Computed values

| Crystal | Space group | System | observed | Theory | Remark | Result |
|---|---|---|---|---|---|---|
| InGaS2 | P-6m2 | +1.5% biaxial strain in the (0001) plane | - | PBE+D3(BJ) | - | V/N 24.4 Å³ per atom |
| titanium nitride | #225 | with the lattice vectors of HfN | unstrained TiN (Fm-3m): shear modulus = 173 GPa (Brillouin scattering), Young's modulus = 440 GPa; unstrained TiN (cubic, Fm-3m): C11 = 625 GPa, C12 = 165 GPa | rSCAN | - | N(E) within ~0.2 eV of E_F 0.543 states/eV per atom; average Fermi velocity 5.838 10⁵ m/s; Hill-averaged shear modulus G_H 107.0 GPa; VRH-averaged elastic modulus E 244.7 GPa; elastic stiffness c11 208.0 GPa; elastic stiffness c12 67.57 GPa |
| Nb6As5P | #5 | under biaxial strain of +2% in the (001) plane | - | PBE | - | strain-induced change in total energy 15.23 meV per atom; average in-plane stress (σ_xx + σ_yy)/2 (tensile > 0) 6.878 GPa |
| SrMg2Tl | P4/mmm | - | - | PBEsol+D3 | - | N(E) within ~0.2 eV of E_F 0.539 states/eV per atom; average Fermi velocity 6.467 10⁵ m/s |
| Li4VCO6 | C2 | - | - | MACE-MPA-0 (machine-learned potential) | without LO-TO splitting | highest-frequency Γ mode without LO–TO splitting 1426 cm^-1 |
| lithium magnesium iron fluoride Li2MgFeF7 | #46 | - | - | r2SCAN | - | magnetization M 0.46 μB/atom |
| lithium manganese oxide Li2Mn9O19 | #12 | - | - | PBE+U | - | lattice parameter a 11.91 Å; lattice parameter b 3.822 Å; cell length c 15.02 Å; β angle of the conventional unit cell 104.9 deg |
| HfSi7C8 | Pm | - | - | PET-OMAD-S+D3(BJ) (machine-learned potential) | without LO-TO splitting | highest-frequency Γ mode without LO–TO splitting 900 cm^-1 |
| ThCr2Si2-type BaCu2S2 | - | +1% axial strain in the [100] direction | - | PBE+D3 | without LO-TO splitting | highest-frequency Γ mode without LO–TO splitting 289 cm^-1 |
| Mn2CuCoGe2 | P-6m2 | +1.6% uniaxial strain along [1-100] | - | PBEsol | - | magnetization M 0.99 μB/atom |
| CdFePBr | - | nanosheet | - | HSE06 | not the ground state | largest on-site spin moment 3.026 Bohr magnetons |
| scandium tantalate | #119 | - | - | PBE | - | lowest Γ-point phonon frequency excluding acoustic modes (imaginary reported as negative) 102.8 cm^-1 |
| chromium tungsten nitride CrWN2 | #187 | - | - | PBE | doubtful: it includes the strain energy of another functional's geometry | energy relative to the P-62m ordering 67.99 meV per atom |
| nickel selenide | #131 | +1.5% axial strain in the [001] direction | - | r²SCAN+SOC | doubtful: the average over energy may be far from the value at the Fermi level itself, and can even change the other way | N(E) within ~0.2 eV of E_F 0.543 states/eV per atom |
| GeSi5 | #51 | at a pressure of 3 GPa | - | GFN1-xTB (tight binding) | - | m_e* 0.34 m_e |
| tetragonal barium titanate | - | - | - | rigid-ion Morse (force field) | doubtful | relative total energy (C2221 phase taken as zero) -29.95 meV per atom |
| BaCaMgTeO6 | #216 | - | - | r2SCAN | - | hole effective mass (harmonic mean over directions) 1.185 m_e |
| CuInC2O6 | #148 | under biaxial strain of +1.5% in the (0001) plane | - | PBE | - | strain-induced change in total energy 2.262 meV per atom; average in-plane stress (σ_xx + σ_yy)/2 (tensile > 0) 2.484 GPa |
| Al4Se3S | #156 | - | - | PBE+D3(BJ) | - | heat of formation -0.71 eV/atom |
| LaNbO4 | P-4m2 | - | - | PBE | - | lowest Γ-point phonon frequency excluding acoustic modes (imaginary reported as negative) -236.2 cm^-1 |
| Ni3S4 | Fd-3m | - | volume = 16.05 Å³/atom (diffraction) | PBEsol | - | V/N 14.4 Å³ per atom |
| Ti4CN3 | #12 | under biaxial strain of +2% in the (010) plane | - | PBEsol | - | N(E) within ~0.2 eV of E_F 0.384 states/eV per atom |
| gallium telluride Ga7Te10 | #155 | -2.4% axial strain in the [1-100] direction | unstrained Ga7Te10 (R32): a = 14.323, c = 17.855 Å (diffraction) | r2SCAN | - | cell length c 18.09 Å; mass per unit volume 5.373 g/cm3; mean nearest-neighbour distance 2.602 Å; minimum distance from Te to its nearest neighbors 2.561 Å; longest Te–X distance (X = first-shell neighbor) 2.687 Å; average transverse strain 0.470 % |
| B2NP | #156 | - | - | PBEsol | - | lattice parameter a 2.883 Å; cell length c 14.37 Å; mass per unit volume 3.206 g/cm3; mean nearest-neighbour distance 1.691 Å |
| indium bismuthide | #194 | - | InBi (P4/nmm): volume = 29.88 Å³/atom (diffraction) | LDA | - | V/N 29.6 Å³ per atom |
| Pb2SSe | #123 | +3% axial strain in the [001] direction | - | WC | without LO-TO splitting | highest-frequency Γ mode without LO–TO splitting 99 cm^-1 |
| scandium lead tantalum oxide ScPb2TaO6 | #25 | - | ScPb2TaO6 (perovskite): refractive index = 2.589 (single crystal, at 457 nm, prism critical angle) | PBE | - | lowest Γ-point phonon frequency excluding acoustic modes (imaginary reported as negative) -76.73 cm^-1; ⟨ε_∞⟩ 6.156; mean long-wavelength refractive index 2.481 |
| CoPtSn4 intermetallic | #123 | - | - | RPBE | - | lowest Γ-point phonon frequency excluding acoustic modes (imaginary reported as negative) 63.49 cm^-1 |
| lutetium niobate | #4 | - | - | WC | doubtful: it includes the strain energy of another functional's geometry | heat of formation -3.15 eV/atom |
| antiperovskite Ti3AlN | - | under biaxial strain of +1.5% in the (001) plane | - | PBE | - | calculated E_g 0.00 eV |
| scandium aluminum gallium nitride ScAlGa2N4 | #6 | - | - | GW (G0W0 from PBE) | - | calculated E_g 3.76 eV |
| CuPt-ordered Ga2PAs | R3m | on the lattice of Al2PAs | - | PBEsol | - | mean nearest-neighbour distance 2.390 Å; average Ga-site bond length (4 nearest neighbors) 2.415 Å |